DFT results

rock-salt zirconium mononitride by PBEsol+SOC → density of states within about 0.2 eV of the Fermi energy 0.322 states/eV per atom, average electron speed at the Fermi level 10.45 10⁵ m/s
RbBSe3 (space group P21/c), -0.8% biaxial strain in the (100) plane by PBEsol → directionally averaged hole effective mass (harmonic mean) 0.983 mₑ, strain energy 0.671 meV atom⁻¹, mean in-plane stress (negative in compression) -0.342 GPa
rhombohedral InN₄Y₃ (space group No. 166) by PBE+SOC (remark: doubtful: it includes the strain energy of another functional's geometry) → formation energy per atom -1.2 eV per atom
AlVO4 (space group I41/a) by PBEsol → directionally averaged hole effective mass (harmonic mean) 1.507 mₑ
rhombohedral AlCrO₆Sr₃ (space group No. 167) by PBE+U → largest local magnetic moment (spin contribution) 2.890 μB
orthorhombic O₅TiW (space group No. 38) by MACE-MPA-0 (machine-learned potential) (remark: without LO-TO splitting) → highest phonon wavenumber at q = 0 (without LO–TO splitting) 799 cm⁻¹
gamma titanium aluminide by PBE → atomic volume 16 Å^3/atom
tetragonal Hf₂N₅Nb₂V (space group No. 139) by PBEsol → formation energy per atom -1.5 eV per atom
orthorhombic As₃BaCa₂Mn (space group No. 62) by PBE → net magnetic moment μ 0.6 Bohr magnetons per atom
tetragonal LiO₂Sb (space group No. 99), +0.8% uniaxial strain along [110] by rev-vdW-DF2 → strain energy 0.565 meV atom⁻¹, uniaxial stress (tension positive) 1.443 GPa
LiNbO3-type magnesium metatitanate by PBEsol → atomic volume 10 Å^3/atom; vs measured: MgTiO3 (R-3): volume 10.25 Å³/atom (diffraction)
cesium silver indium chloride double perovskite, +2% uniaxial strain along [111], other dimensions held by PBEsol → strain energy 1.370 meV atom⁻¹, uniaxial stress (tension positive) 0.892 GPa
hexagonal MoReS₂Se₂ (space group No. 187) by PBE+D3(BJ) → density of states within about 0.2 eV of the Fermi energy 0.457 states/eV per atom, spin polarization near the Fermi level 12.15 %, largest local magnetic moment (spin contribution) 0.377 μB
trigonal AuS₂Tl (space group No. 156) by PBE+D3(BJ) → density of states within about 0.2 eV of the Fermi energy 0.356 states/eV per atom, average electron speed at the Fermi level 3.028 10⁵ m/s
orthorhombic AlGaMgO₄ (space group No. 74), +2% biaxial strain in the (001) plane by GLLB-SC → calculated direct band gap 6.346 eV
C14 zirconium dialuminide, at 4.5 GPa by PBE → lattice parameter a 5.230 Å, c lattice constant 8.666 Å, mass density 4.697 g/cm3, ⟨dNN⟩ 2.742 Å, average distance from the Al site to its first coordination shell 2.827 Å; vs measured: ZrAl2 (C14, MgZn2 type Laves phase, P63/mmc) at ambient pressure: density 4.56 g/cm³ (calculated from X-ray cell); ZrAl2 (Zn2Mg type, P63/mmc) at ambient pressure: a = 5.282, c = 8.748 Å
bismite (bismuth(III) oxide) by HSE06 → calculated direct band gap 3.555 eV; vs measured: Bi2O3 (β, tetragonal, P-421c): band gap 2.58 eV
Ag2In (space group R-3m) by RPBE → ρλ perpendicular to the c-axis 8.025 10⁻¹⁶ Ω m², out-of-plane (c-axis) ρλ product 10.25 10⁻¹⁶ Ω m²
hexagonal AlBN₂ (space group No. 187) by MACE-MPA-0+D3(BJ) (machine-learned potential) → lowest optical-branch frequency at the BZ center (negative for an imaginary mode) -288.3 cm⁻¹
ZrTiO4 (space group Cmmm), -0.8% biaxial strain in the (100) plane by PBEsol → lowest optical-branch frequency at the BZ center (negative for an imaginary mode) -133.2 cm⁻¹
orthorhombic tantala (Ta₂O₅) (space group No. 65), -2% uniaxial strain along [010] by PBE → strain energy 4.679 meV atom⁻¹, uniaxial stress (tension positive) -5.385 GPa
trigonal CGeTa₂ (space group No. 156) by PBE → N(EF) 0.576 states/eV per atom, average electron speed at the Fermi level 3.478 10⁵ m/s
monoclinic Br₃Cl₃La₂ (space group No. 6) by GW (G₀W₀@PBE) (remark: doubtful) → calculated direct band gap 7.765 eV
wurtzite CdTe (space group P63mc) by PBEsol (remark: doubtful) → static dielectric constant κ 12; vs measured: CdTe (F-43m): static permittivity 10.6 (300 K)
monazite-type bismuth(III) phosphate by PBEsol → mass density 6.812 g/cm3, ⟨dNN⟩ 1.694 Å, lattice parameter a 6.477 Å, b-axis length 6.969 Å, c lattice constant 8.157 Å, β (conventional cell) 126.4 degrees; vs measured: b = 6.942 Å (300 K, powder X-ray diffraction, on the paper's own axes); BiPO4 (P21/m): density 6.323 g/cm³
orthorhombic Mo₃ReS₈ (space group No. 44), +2% biaxial strain in the (010) plane by r2SCAN+D3(BJ) → density of states within about 0.4 eV of the Fermi energy 0.311 states/eV per atom, strain energy 8.619 meV atom⁻¹, mean in-plane stress (negative in compression) 3.891 GPa
monoclinic B₂BaCuO₅ (space group No. 5), +4.5% biaxial strain in the (001) plane, other dimensions held by PBE → net magnetic moment μ 0.1 Bohr magnetons per atom
Ti2GeSi3 (space group C2) by SevenNet-0 (machine-learned potential) → atomic volume 15 Å^3/atom
A15 Nb₃Pb by PW91 → density of states within about 0.2 eV of the Fermi energy 1.367 states/eV per atom
Ru (space group Fm-3m) by r2SCAN → bulk modulus B0 334 GPa; vs measured: Ru (P63/mmc): bulk modulus 320.8 GPa (298 K, isothermal)
tetragonal Te₄Ti₅ (space group No. 87), at 4 GPa by r2SCAN+rVV10 → density of states within about 0.2 eV of the Fermi energy 0.665 states/eV per atom
tetragonal MoO₁₂W₃ (space group No. 75) by PBE → calculated direct band gap 0.463 eV